DFT results

We ran r2SCAN on Zr4NiGaN2 (space group P-6m2) and found that its cell volume per atom is 15.5 Å^3/atom. We ran PBEsol on Sr₂LaInTe₄ (space group No. 10) and found that its cell volume per atom is 35.4 Å^3/atom. We ran PET-OMAD-S (machine-learned potential) on karrooite (magnesium dititanate) (+0.8% biaxial strain in the (010) plane) and found that its cell volume per atom is 11.4 Å^3/atom. In the lab, unstrained MgTi2O5 (Cmcm) shows a volume of 11.37 Å³/atom (diffraction). We ran r2SCAN-L on LiHfPd₂ (space group No. 225) and found that its cell volume per atom is 16.1 Å^3/atom. When scandium monosulfide (space group No. 194) is calculated with PBEsol, the cell volume per atom is 17.4 Å^3/atom. In the lab, ScS (Fm-3m) shows a volume of 17.23 Å³/atom (diffraction). When B2 TiIr (at 4 GPa) is calculated with PBEsol, the cell volume per atom is 14.4 Å^3/atom. In the lab, TiIr (P4/mmm) at ambient pressure shows a volume of 15.21 Å³/atom (diffraction). When Mn₂Fe₄PdNi₅ (space group No. 25) is calculated with PBEsol, the cell volume per atom is 11.2 Å^3/atom. When Rh4Co6NiRu (space group P-1) is calculated with PBEsol, the cell volume per atom is 11.8 Å^3/atom. When PbCdSnS₃ (space group No. 156) is calculated with r2SCAN, the cell volume per atom is 23.7 Å^3/atom. When La3Cu3Sb4 (space group I-43d) is calculated with PET-OMAD-S (machine-learned potential), the cell volume per atom is 23.3 Å^3/atom. When C₂₂H₂₄S₂ (space group No. 2) is calculated with r2SCAN+rVV10, the cell volume per atom is 9.0 Å^3/atom. Measurements on it find a volume of 9.79 Å³/atom (300 K, diffraction). We ran PBEsol on Sc₂GeTe (space group No. 156) (P3m1 order with 38% unlike pairs) and found that its cell volume per atom is 22.9 Å^3/atom. We ran rVV10 on C₅FeSe₅ (space group No. 15) and found that its cell volume per atom is 24.3 Å^3/atom. We ran PET-OMat-S (machine-learned potential) on Mn₅Co₂Ni₅ (space group No. 12) and found that its cell volume per atom is 11.2 Å^3/atom. We ran r2SCAN on VPSe (space group No. 71) and found that its cell volume per atom is 15.5 Å^3/atom. When ordered Sc₀.₅Ga₀.₅N (space group No. 156) (at 3 GPa) is calculated with LDA, the cell volume per atom is 12.3 Å^3/atom.